{"compound": "Ta2CoB2", "space_group": "P4/mbm", "method": "DFT (r2SCAN)", "remark": "the magnetic order is undecided", "maximum local magnetic moment [μB]": 1.63, "magnetization [T]": 0.00, "spin polarization ratio at the Fermi energy (absolute value) [%]": 0.00, "ferromagnetic stabilization energy relative to the lowest competing magnetic order [meV per magnetic atom]": -1}
{"compound": "LaY2Ge4", "space_group": "Immm", "method": "DFT (r2SCAN)", "formation energy per atom [eV atom⁻¹]": -0.87}
{"compound": "La7Ga16OsO36", "space_group": "Cm", "method": "DFT (r2SCAN)", "bulk modulus B [GPa]": 132}
{"compound": "CsNbN2", "space_group": "Fd-3m", "method": "DFT (r2SCAN)", "electron density-of-states effective mass [m_e]": 0.69, "hole DOS mass [m_e]": 4.31, "smallest splitting between the lowest and next conduction bands near the conduction band minimum [eV]": 0.00, "electron effective mass in the lightest direction [m_e]": 0.43, "maximum directional electron effective mass [m_e]": 0.43, "energy separation between the CBM and the opposite-spin conduction band edge [eV]": 0.00}
{"compound": "Zr8N5 (11-1)", "space_group": "C2/m", "method": "DFT (r2SCAN)", "work function [eV]": 3.23}
{"compound": "Fe5Zn4", "space_group": "I4/mmm", "system": "(110) surface", "method": "DFT (r2SCAN)", "E_surf [J/m²]": 1.44}
{"compound": "ZrMoN2 (012)", "space_group": "Pnma", "method": "DFT (r2SCAN)", "E_surf [J/m²]": 2.17}
{"compound": "La4Au", "space_group": "I4/m", "method": "DFT-PBEsol", "shear modulus μ [GPa]": 17, "Young modulus [GPa]": 43}
{"compound": "HgIn4As4Se", "space_group": "R3m", "method": "DFT (r2SCAN)", "cell volume per atom [Å³/atom]": 28.7}
{"compound": "γ-Ca2SiO4", "space_group": "Pnma", "method": "DFT (r2SCAN)", "cell volume per atom [Å³/atom]": 13.7, "measured": "volume 13.72 Å³/atom (diffraction)"}
{"compound": "PbBiSe2F (001)", "space_group": "P4/nmm", "method": "r²SCAN+rVV10", "valence band maximum below the vacuum level [eV]": 5.47}
{"compound": "delafossite CuInO2", "method": "the study of doping limits (r²SCAN, against HSE06's band edges)", "n-type Fermi-level limit below EC [eV]": -0.23, "p-type Fermi-level pinning energy above the valence-band maximum [eV]": -0.41}
{"compound": "LiMg2InTe4", "space_group": "I-42m", "method": "the study of doping limits (r²SCAN, against HSE06's band edges)", "n-type Fermi-level limit below EC [eV]": 0.75, "p-type Fermi-level pinning energy above the valence-band maximum [eV]": 0.85}
{"compound": "Ni8GeSi7", "space_group": "P-1", "system": "interstitial Be", "method": "DFT (r2SCAN)", "remark": "sensitive to the k-mesh", "binding energy of a single interstitial Be atom [eV]": -0.89}
{"compound": "Gd4C2Cl5", "space_group": "Immm", "method": "DFT (r2SCAN)", "maximum local magnetic moment [μB]": 6.99, "magnetization [T]": 0.00, "spin polarization ratio at the Fermi energy (absolute value) [%]": 0.00, "ferromagnetic stabilization energy relative to the lowest competing magnetic order [meV per magnetic atom]": -22}
{"compound": "Zr5N6", "space_group": "C2/m", "method": "DFT (r2SCAN)", "magnetic moment [Bohr magnetons per atom]": 0.00}